Simulation summary

Zr2TiSe6 in C2/m, sheet, 1 layer by r2SCAN+D3(BJ) => E_form -1.38 eV/atom
Ga₃Al₃As₃Bi₂Sb in Cm by DFT-PBE => bulk modulus B 51 GPa
InSc₄N₅ in R3̄m, neutral F at an interstitial site, 30-atom cell by DFT (r2SCAN) (remark: doubtful) => total spin moment m_s of the cell 0.400 Bohr magnetons, highest spin magnetic moment among all atomic sites 0.091 Bohr magnetons
Ni₂PdCo₃Fe₆ in Cmmm by DFT-PBEsol => E_form 0.03 eV/atom
wurtzite indium monoarsenide in P6₃mc by HSEsol => theoretical bandgap energy 0.34 eV; vs expt.: InAs (wurtzite, P63mc): band gap = 0.48 eV (nanostructure, 10 K, polarized photocurrent spectroscopy)
ReIrLi₂O₆(112̄0) in R3̄, 7.7 Å film by DFT-PBE => theoretical bandgap energy 0.00 eV
MoW₂SiGe₅(001) in C2, 13.5 Å film by revTPSS => workfunction 4.36 eV
MoTaN₂ in P3̄m1, vanadium replacing Mo (site 1 of 2), 1 in 8 by DFT-PBE => cell parameter a 5.781 angstrom, unit-cell edge length c 5.756 angstrom, average distance from the dopant site to its 6 nearest neighbors 2.164 angstrom, change in cell volume per atom -0.686 %
In3NPAs in P3m1, Se substituting for P, 1 in 4 by DFT-PBEsol => average DOS within approximately ±0.4 eV of the Fermi level 0.120 states/eV per atom
GeSi₂C₂Sn in P3m1, neutral vacant Ge site, 24-atom cell, from the pure elements by DFT-PBEsol (remark: doubtful) => defect formation energy 0.11 eV
Cu₃Ni₂Co in P3m1 by BLYP (remark: doubtful: it includes the strain energy of another functional's geometry) => E_form 0.10 eV/atom
IrMn₃ in P6₃/mmc by DFT-PBEsol (remark: doubtful: it includes the strain energy of another functional's geometry) => E_form -0.19 eV/atom
CdSrF₄ in R3̄m by HSEsol => theoretical bandgap energy 6.19 eV
GaRhLi₂ in F4̄3m, neutral vacant Ga site, 32-atom cell by DFT-PBEsol => average DOS within approximately ±0.4 eV of the Fermi level 0.316 states/eV per atom
TiHf(010) in Cm, 4.6 Å film by DFT-PBEsol => workfunction 3.43 eV
LaSO(110) in Cmce, 13.4 Å film by r2SCAN+D3(BJ) => electron affinity χ 1.61 eV
WV3O8 in Pmmm by DFT-PBE => cell parameter a 2.865 angstrom, unit cell dimension b 6.574 angstrom, unit-cell edge length c 6.665 angstrom, mass per unit volume 6.146 g cm⁻³, ⟨d_NN⟩ 1.945 angstrom, average distance between V and its 6 nearest neighbours 1.963 angstrom
hcp titanium(0001), 13.7 Å film by MS2 => workfunction 4.60 eV; vs expt.: work function = 4.45 eV (hcp, (0001) face)
TaAsO₅ in P4/nmm by DFT-PBE => E_form -1.95 eV/atom
scheelite-type BaWO4 in I41/a, (001) surface, 9.7 Å film by HSE06@PBE => ionization potential 8.17 eV
HfZrN2 in P-6m2 by DFT-PBE => average DOS within approximately ±0.2 eV of the Fermi level 0.267 states/eV per atom
Zn₂Cd₃BeS₆ in P3m1, Al replacing Cd (site 1 of 3), 1 in 9 by DFT (r2SCAN) => substitution energy 0.17 eV
GeSi₃ in R3m, neutral Si on the Ge site (site 1 of 2), 32-atom cell, Si-rich by DFT-PBE => defect formation energy 0.03 eV
Co₂CaP₂(100) in I4/mmm, 7.6 Å film by DFT-PBEsol => workfunction 4.16 eV